Simulation summary

MGGAC gives Xe [Im-3m, no. 229] (+1.2% shear, axes [001] and [110]) (remark: doubtful) a hole mass (harmonic mean over directions) of 2.360 m_e. PET-OMat-S (machine-learned potential) gives Ru3Ag2NiAl2 [P4/mmm, no. 123] an elastic constant C44 of 90.02 GPa, a Poisson's ratio (Hill average) of 0.360, a longitudinal speed of sound in a polycrystal of 4.836 km/s, a transverse speed of sound in a polycrystal of 2.263 km/s and an elastic Debye temperature of 311.4 K. PBEsol gives SbP [C2/m, no. 12] (0.5 GPa) a density of states within about 0.2 eV of the Fermi level of 0.235 states/eV per atom and a mean Fermi velocity of 9.494 10⁵ m/s. MS0 gives CePtIn2 [Cmcm, no. 63] (remark: doubtful: it includes the strain energy of another functional's geometry) a formation energy of -0.81 eV per atom. MACE-MPA-0 (machine-learned potential) predicts that Cd3SbI3 [Pm, no. 6] has a shear modulus (Hill average) of 5.39 GPa, a Young's modulus (Hill average) of 13.99 GPa, a Poisson's ratio (Hill average) of 0.297, a longitudinal speed of sound in a polycrystal of 2.020 km/s, a transverse speed of sound in a polycrystal of 1.085 km/s and an elastic Debye temperature of 102.6 K. PBEsol predicts that VMoP2 [P-6m2, no. 187] has a density of states within about 0.4 eV of the Fermi level of 0.519 states/eV per atom, a highest zone-centre vibration of the computed cell of 454.0 cm⁻¹ and an energy relative to the P63/mmc order of 34.27 meV/atom. TPSS predicts that TiNi3Ge2 [P6_3/mmc, no. 194] has a density of states within about 0.4 eV of the Fermi level of 0.707 states/eV per atom. HSE06 predicts that Au5Ag4Bi [P3m1, no. 156] (fixed Au5In4Bi cell) has a calculated band gap of 0.00 eV. PBEsol+SOC predicts that LuCu6N8 [Fm-3m, no. 225] (remark: doubtful: the run may have ended in a false, metastable or unconverged electronic or spin state) has a density of states within about 0.4 eV of the Fermi level of 0.613 states/eV per atom and a largest spin moment on one atom of 0.000 μB. PBEsol gives CeMgPO [R-3m, no. 166] a density of 4.776 g/cm³, a mean distance to the nearest neighbour of 2.381 Å, a lattice constant a of 4.061 Å, a lattice constant c of 30.87 Å and a mean distance from the Mg site to its 4 nearest neighbours of 2.534 Å. Experiment gives Cd0.5Zn0.5S0.5Se0.5 (wurtzite, P63mc) a band gap of 2.43 eV (film, 300 K, optical transmission). PBEsol gives CdZnSSe [R3m, no. 160] a calculated smallest direct gap of 1.064 eV. PBEsol+D3 gives CdZn7O8 [P3m1, no. 156] (+2% (11-20) biaxial strain) a calculated smallest direct gap of 0.222 eV. Experiment gives C6H16ClIN2Zn (C2/c) at ambient pressure a volume of 10.90 Å³/atom (100 K, diffraction). r²SCAN+D3(BJ) predicts that C6H16ClIN2Zn [C2/c, no. 15] (2 GPa) has a volume of 9.3 Å³ per atom. PBEsol+SOC gives Sr2Ni3 [P-3m1, no. 164] a density of states within about 0.2 eV of the Fermi level of 0.865 states/eV per atom. HSE06 gives Mg2HfGa [P4/mmm, no. 123] a formation energy of -0.18 eV per atom. r²SCAN-L gives WOs2Ni [P4/mmm, no. 123] (fixed WFe2Ni cell) a net magnetic moment of 0.00 μB per atom. PBE0 gives Sc2GeS4 [Fd-3m, no. 227] a calculated smallest direct gap of 2.099 eV. r²SCAN+rVV10 gives CoI3 [C2/m, no. 12] (-0.8% uniaxial deformation along [010]) a longest distance from I to its first shell of neighbours of 2.593 Å and a mean transverse strain of 0.123 %. r2SCAN predicts that TiRu3 [Imm2, no. 44] has a density of states within about 0.2 eV of the Fermi level of 0.926 states/eV per atom and a mean Fermi velocity of 3.836 10⁵ m/s. MS-B86bl gives SbBSe [R-3m] a density of states within about 0.2 eV of the Fermi level of 0.132 states/eV per atom. HSE12s gives Nb2Co5NiAl4 [I4/mmm, no. 139] a calculated band gap of 0.00 eV. r2SCAN predicts that SnGeCSi5 [P222, no. 16] (+3% uniaxial deformation along [001]) has a longest distance from Si to its first shell of neighbours of 2.367 Å and a mean transverse strain of -0.805 %. r2SCAN gives La2RhCuB2N2 [P-4m2, no. 115] an elastic constant C33 of 246.3 GPa, an elastic constant C44 of 69.11 GPa, a Poisson's ratio (Hill average) of 0.308, a longitudinal speed of sound in a polycrystal of 5.775 km/s, a transverse speed of sound in a polycrystal of 3.043 km/s and an elastic Debye temperature of 422.7 K. PBEsol gives Ti2Cu3Ga [Cmmm, no. 65] a lowest optical phonon at the zone centre (negative if imaginary) of 107.2 cm⁻¹. r2SCAN gives PbCd2SSe2 [P3m1, no. 156] (fixed PbGe2SSe2 cell) a calculated band gap of 0.46 eV. r2SCAN gives Sr3Cd2SnGe [Imm2, no. 44] a formation energy of -0.56 eV per atom. v2-sregTM predicts that LaZnGa3 [I-4m2] has a density of states within about 0.2 eV of the Fermi level of 0.271 states/eV per atom. MACE-MPA-0 (machine-learned potential) predicts that Au7AgCuSn3 [Imm2, no. 44] (+2.4% uniaxial deformation along [010], cell otherwise fixed) has an energy relative to the unstrained cell of 3.215 meV/atom and a uniaxial stress, positive in tension of 2.181 GPa. r2SCAN gives TaPt2Ni [Pmmn, no. 59] a volume of 14.5 Å³ per atom. MACE-MPA-0 (machine-learned potential) gives Pb3Nb2O8 [R-3m] a formation energy of -2.03 eV per atom. LAK gives delta-AuSn [P63/mmc] a density of states within about 0.2 eV of the Fermi level of 0.327 states/eV per atom and a mean Fermi velocity of 12.03 10⁵ m/s. r²SCAN+D3(BJ) gives Ti3S4Te2 [P-3m1, no. 164] a volume of 21.6 Å³ per atom.